Zr3Cu4Si6 (I4/mmm): theory against experiment

Volume
- experiment: 15.17 Å³/atom (diffraction)
- calculated, DFT-r2SCAN: 14.95 Å³/atom
- calculated, DFT-PBE: 15.15 Å³/atom